Calculated properties

Li$_2$ClF(110) surface [P4/mmm] (slab thickness = 7.1 Å) was studied in r²SCAN, where its mean nearest-neighbour distance equals 2.127 angstrom, its slab thickness between the outermost nuclei equals 5.287 angstrom and its minimum interatomic distance equals 1.884 angstrom.
GaAl$_2$P$_2$As(010) surface [Imm2] (slab thickness = 9.8 Å) was studied in PBEsol, where its surface energy σ equals 0.90 J/m^2.
Within PBEsol, AsTaO$_4$ [Pc] is found to have a length of lattice vector a of 5.063 angstrom, a b-axis lattice constant of 5.494 angstrom, a unit-cell edge length c of 5.571 angstrom, a density of 6.961 g/cm3, a mean nearest-neighbour distance of 1.864 angstrom and an angle between the a and c axes of the conventional cell of 100.0 °.
MgCuAs [P4/nmm] was studied in LDA, where its calculated energy gap equals 0.00 eV.
Within AM05, 2H-AuAlO$_2$(11$\bar{2}$0) surface [P6$_3$/mmc] (slab thickness = 5.9 Å) (remark: doubtful: it includes the strain energy of another functional's geometry) is found to have a surface energy σ of 1.68 J/m^2.
A sheet of 2H-SnS2 [P-3m1] (2 layers) was studied in PBE+D3, where its conduction band minimum below the vacuum level equals 5.22 eV. In experiments on SnS2 (P-3m1), the electron affinity is 4.2 eV.
The (100) surface of Ga2AlP3 [I-4m2] (5.8 Å film) was studied in HSE06@PBE, where its ionization potential (IP) equals 5.96 eV.
A neutral O vacancy (2-fold site) in MgPb$_3$O$_4$ [P4mm] (vs. pure elements, 32 atoms/cell) was studied in SevenNet-0 (machine-learned potential) (remark: doubtful: it includes the strain energy of another functional's geometry), where its ΔE$_f$ equals 3.56 eV.
Within PBE, D022 VAl$_3$(100) surface (slab thickness = 7.5 Å) is found to have a mean nearest-neighbour distance of 2.665 angstrom, a slab thickness between the outermost nuclei of 5.814 angstrom and a minimum interatomic distance of 2.603 angstrom.
BiSbSeTe$_2$ [R3m] was studied in PBE+D3(BJ), where its length of lattice vector a equals 4.238 angstrom, its unit-cell edge length c equals 29.44 angstrom, its density equals 7.235 g/cm3, its mean nearest-neighbour distance equals 3.013 angstrom and its average layer-to-layer distance equals 9.813 angstrom.
Within PET-OMat-S (machine-learned potential), SnSb2Te4 [C2/m] (remark: doubtful: the cells may differ in a second way, such as a distortion that only some of them made, so their differences needn't come from the stated change) is found to have a cell volume per atom of 32.5 A^3/atom. As measured, SnSb2Te4 (R-3m) has a volume of 31.94 Å³/atom (diffraction).
Ti$_2$Ag(110) surface [I4/mmm] (slab thickness = 8.1 Å) was studied in LDA, where its surface energy σ equals 2.17 J/m^2.
Within PBE, a 2D sheet of PtS$_2$ [P$\bar{3}$m1] (1L) is found to have an ionization potential (IP) of 6.31 eV.
A sheet of SnO [Pmn21] (3 layers) was studied in PBEsol+D3, where its conduction band minimum below the vacuum level equals 3.26 eV. Experimentally, SnO (P4/nmm) has an electron affinity of 3.8 eV (printed film about 4 nm thick, UPS).
Within HSE06@PBE, the (10-10) surface of wurtzite GaN [P63mc] (11.2 Å film) is found to have a calculated minimum direct energy gap of 2.651 eV. Experiment gives bulk GaN (P63mc) a band gap of 3.42 eV (direct).
Within PBE, Ba substituting for Y in rock-salt YP [Fm-3m] (1 in 16) (remark: doubtful: it includes the strain energy of another functional's geometry) is found to have a substitution energy of 2.83 eV.